First-principles data

In experiments on undoped Ge2SSe (alloy, Pnma), the band gap is 1.28 eV (optical absorption).
Q: What does GGA-PBE give for As substituting for Se (As_Se) (site 2 of 3) in Ge2SSe (space group Pm, no. 6) (with 25% arsenic)?
A: The calculated largest gap near EF is 0.625 eV and the calculated highest occupied to lowest unoccupied eigenvalue gap is 0.000 eV.